Computed values

| formula | symmetry | system | functional | result | measured |
|---|---|---|---|---|---|
| MgGeN2 (magnesium germanium nitride) | P3m1 | - | AM05 | lowest optical phonon at the zone centre (negative if imaginary) 154.1 cm⁻¹ | - |
| rocksalt rubidium fluoride | Fm-3m | - | GGA-PBE | volume 23.6 Å³/atom | volume = 22.43 Å³/atom (diffraction) |
| AlN2Sc | P4/mmm | -0.5% [110] uniaxial strain | GLLB-SC | mean electron mass 0.35 m_e | - |
| C2MoNbTa | R3m | - | GGA-PBEsol | phonon-limited resistivity at 300 K 23.4 μΩ cm | - |